Zn4Pb4S3Te5 (space group No. 156) by DFT (PBEsol) -> computed bandgap energy 0.0 eV
Sn2Ge2SSe7 (space group Cm), +2% uniaxial strain along [001] by revPBE+D3(BJ) (remark: doubtful: so small a gap may close between the k-points) -> computed bandgap energy 0.0 eV
GeSiO4 (space group No. 14) by HSE06@PBE -> computed bandgap energy 4.6 eV
Ni4TiGeO8 (space group F-43m), +2.25% biaxial strain in the (111) plane, other dimensions held by DFT (PBEsol) -> computed bandgap energy 0.5 eV
In2PSb (space group No. 115) by hybrid DFT (HSE06) -> computed bandgap energy 0.0 eV
A15 PtV3, +1% uniaxial strain along [001] by DFT (PBE) -> computed bandgap energy 0.0 eV; vs measured: unstrained PtV3 (Pm-3n): band gap 0 eV (a metal, no gap)
chalcopyrite MgSiP2, +0.8% uniaxial strain along [001] by HSE06@PBE -> computed bandgap energy 2.0 eV; vs measured: unstrained MgSiP2 (chalcopyrite, I-42d): band gap 2.03 eV (298 K, pseudodirect, E perpendicular to c, photoconductivity)
2H-SnS2 by revTPSS (remark: doubtful: the k-points may have missed a band edge, or a crossing of bands) -> computed bandgap energy 1.3 eV; vs measured: band gap 2.1 eV (berndtite)
CaH12O6Br2 (space group P321), +1% uniaxial strain along [0001], other dimensions held by HSE06@PBE -> computed bandgap energy 5.5 eV
Mg3Zn3Al4N8 (space group C2) by HSE06@PBE -> computed bandgap energy 3.2 eV
Mo2Se3Te (space group No. 156) by rev-vdW-DF2 -> computed bandgap energy 0.7 eV; vs measured: Mo2Se3Te (alloy, P63/mmc): optical gap 1.42 eV (1 layer, photoluminescence peak)
BN (space group No. 187), +0.75% shear strain between [1-100] and [0001] by GW (G0W0 from PBEsol) -> computed bandgap energy 5.9 eV; vs measured: unstrained BN (P-6m2): optical gap 6.04 eV (deep-UV cryogenic micro-photoluminescence of the exciton)
SnSe, free-standing 2D crystal by HSE06@PBE -> computed bandgap energy 1.1 eV
TaBiBa2O6 (space group No. 25), +3% uniaxial strain along [001], other dimensions held by HSE06@PBE (remark: doubtful: the k-points may have missed a band edge, or a crossing of bands) -> computed bandgap energy 3.2 eV; vs measured: TaBiBa2O6 (R-3): band gap 3.2 eV (film, 40 nm, optical absorption)
Ge2SbAlSe5 (space group P3m1) by rev-vdW-DF2 -> computed bandgap energy 0.3 eV
TaRu3 (space group Pm-3m) by DFT (LDA) -> computed bandgap energy 0.0 eV